Computed values

r²SCAN gives La₅Pd₂In (I4/mcm, tetragonal) an average volume per atom of 30.0 Å³/atom.
r2SCAN+U+rVV10 predicts that LiTi₂Br₈ (C2/m, monoclinic) has an average volume per atom of 31.8 Å³/atom.
r²SCAN gives Nb₂MoCo (P4/mmm, tetragonal) an average volume per atom of 15.7 Å³/atom.
r2SCAN+rVV10 predicts that C13H15N5O2S (P-1) has an average volume per atom of 9.5 Å³/atom.
r²SCAN gives NdAgAs2 (Pnma) an average volume per atom of 21.9 Å³/atom. In the lab, NdAgAs2 (Pmmn) shows a volume of 21.34 Å³/atom (diffraction).
r²SCAN predicts that CaNi₂Cu (R3̄m, rhombohedral) has an average volume per atom of 14.5 Å³/atom.
r²SCAN gives Ag₆HfF₁₂ (R3̄, rhombohedral) an average volume per atom of 15.3 Å³/atom.
r²SCAN gives Li3Sc3HfSe8 (R-3m) an average volume per atom of 22.0 Å³/atom.
r2SCAN+rVV10 gives Na₄MgBr₆ (Cc, monoclinic) an average volume per atom of 30.6 Å³/atom.
r2SCAN+rVV10 gives HgCd₅Cl₁₂ (C2/m, monoclinic) an average volume per atom of 24.8 Å³/atom.
r2SCAN+rVV10 predicts that Cu₂PtBr₆ (R3̄, rhombohedral) has an average volume per atom of 24.7 Å³/atom.
r²SCAN gives Y₂RuCu (Fm3̄m, cubic) an average volume per atom of 20.1 Å³/atom.
r²SCAN predicts that LaMgCuIn (F4̄3m, cubic) has an average volume per atom of 23.5 Å³/atom.
r²SCAN predicts that SrAu₂In₆ (P4/mmm, tetragonal) has an average volume per atom of 25.4 Å³/atom.
r²SCAN predicts that InGa₂ (Imma, orthorhombic) has an average volume per atom of 21.1 Å³/atom.
r²SCAN gives Hf₅TiIn₄ (P4/mmm, tetragonal) an average volume per atom of 21.1 Å³/atom.